DFT results

Co₄La₂SiGeN₂ (No. 38) / HSEsol (remark: doubtful) / V/N: 14.4 Å³/atom
PbSnRu (No. 46) / HSE06 / V/N: 20.3 Å³/atom
TiWO4 (Pnc2) / r2SCAN / V/N: 10.8 Å³/atom
Al₂Ga₂As₃Sb (No. 8) / GFN1-xTB (tight binding) / V/N: 23.9 Å³/atom
ZrSrBaS₂Te₂ (No. 63) / N12 / V/N: 29.6 Å³/atom
Ag₂Ta (No. 191) / SOGGA / V/N: 16.5 Å³/atom
SbSe₂ (No. 2) / HSE06+D3 / V/N: 28.5 Å³/atom
Cu₅Ag₂ (No. 139) / PBEsol / V/N: 12.9 Å³/atom
MnGeO₃ (No. 15) / r2SCAN (remark: not the ground state) / V/N: 11.9 Å³/atom; vs experiment: MnGeO3 (Pbca): volume 12.07 Å³/atom (diffraction)
TiHf₃S₂Se₆ (No. 12) / rVV10 / V/N: 24.4 Å³/atom
alpha-TiO (No. 12) / PBEsol / V/N: 10.5 Å³/atom; vs experiment: volume 10.80 Å³/atom (diffraction)
Ni₃Ti₇ (No. 186) / SevenNet-l3i5 (machine-learned potential) / V/N: 15.5 Å³/atom